Computed values

In2Sc3GaN6 (space group Pm) by evGW@r2SCAN → theoretical lowest direct bandgap 2.797 eV
Sn3P4 (space group P-43m, cubic) by DFT-HSE06 → theoretical lowest direct bandgap 1.573 eV, median of the optical transition energies 4.459 eV
NaLaAg2Cl6 (space group R3), at 6 GPa by GW (G₀W₀@HSE06) → theoretical lowest direct bandgap 5.127 eV
PbZn4Se2Te3 (space group I-4m2) by DFT-HSE06 → theoretical lowest direct bandgap 1.922 eV
C6H4N2O4 (space group P21/c, monoclinic), at a pressure of 1.5 GPa by SCAN+rVV10 → theoretical lowest direct bandgap 2.521 eV
C4H9PO4Se (space group Pc, monoclinic), at a pressure of 4 GPa by r2SCAN+rVV10 → theoretical lowest direct bandgap 4.115 eV
MgSnC2N4 (space group R-3m, rhombohedral) by DFT-HSE06 → theoretical lowest direct bandgap 2.911 eV, directionally averaged hole effective mass (harmonic mean) 3.345 m_e
Pb3ZnSSe3 (space group Amm2, orthorhombic), at a pressure of 2 GPa by M11 → theoretical lowest direct bandgap 4.996 eV
La3CuPbSe7 (space group P63) by DFT-r2SCAN → theoretical lowest direct bandgap 0.613 eV
TeO2 (space group Ima2, orthorhombic) by DFT (LDA) → theoretical lowest direct bandgap 2.836 eV; vs measured: TeO2 (alpha-TeO2 (paratellurite), P41212): smallest direct gap 3.79 eV (powder, diffuse reflectance spectroscopy)
HfSn2S5Se (space group Cm, monoclinic), at a pressure of 0.5 GPa by MS2 → theoretical lowest direct bandgap 1.342 eV
AgAlSnS4 (space group C2, monoclinic), using the AgAlGeS4 cell parameters by HSEsol → theoretical lowest direct bandgap 2.053 eV
CH5NSe2 (space group Pc, monoclinic), at a pressure of 4 GPa by DFT (LDA) → theoretical lowest direct bandgap 0.709 eV
BaSr2Lu2O6 (space group I4/mmm, tetragonal) by DFT-HSE06 → theoretical lowest direct bandgap 3.904 eV, directionally averaged hole effective mass (harmonic mean) 1.487 m_e
Mo2SSe3 (space group P3m1) by HSE06+D3(BJ) → theoretical lowest direct bandgap 1.540 eV
CaMg5As4 (space group P-3m1), -1% biaxial strain in the (0001) plane by DFT-r2SCAN → theoretical lowest direct bandgap 2.058 eV
CdBe4S3Te2 (space group Imm2, orthorhombic), +2.25% shear, axes [001] and [100] by DFT-PBEsol → theoretical lowest direct bandgap 1.204 eV
Na2InGaSe4 (space group I-4, tetragonal) by N12-SX → theoretical lowest direct bandgap 2.676 eV, directionally averaged hole effective mass (harmonic mean) 0.569 m_e
Li10SnP2S12 (space group P42mc, tetragonal) by DFT-HSE06 → theoretical lowest direct bandgap 3.228 eV, directionally averaged hole effective mass (harmonic mean) 2.709 m_e
CuAuAl2Se4 (space group I-4), at 1 GPa by DFT-PBEsol → theoretical lowest direct bandgap 0.579 eV
CdPb4SeTe4 (space group Imm2, orthorhombic) by DFT-HSE06 → theoretical lowest direct bandgap 1.424 eV
wurtzite-kesterite Cu2ZnSiS4, -1% [100] uniaxial strain by DFT-HSE06 → theoretical lowest direct bandgap 3.157 eV; vs measured: unstrained Cu2ZnSiS4 (wurtz-stannite, Pmn21): smallest direct gap 3.32 eV (300 K)
C10H10Br4N2Pt (space group C2/m, monoclinic) by HISS → theoretical lowest direct bandgap 2.293 eV
cotunnite HfO2, +1.5% biaxial strain parallel to (001) by DFT-HSE06 → theoretical lowest direct bandgap 4.984 eV; vs measured: unstrained HfO2 (monoclinic, P21/c): smallest direct gap 5.61 eV (powder, 300 K, diffuse reflectance)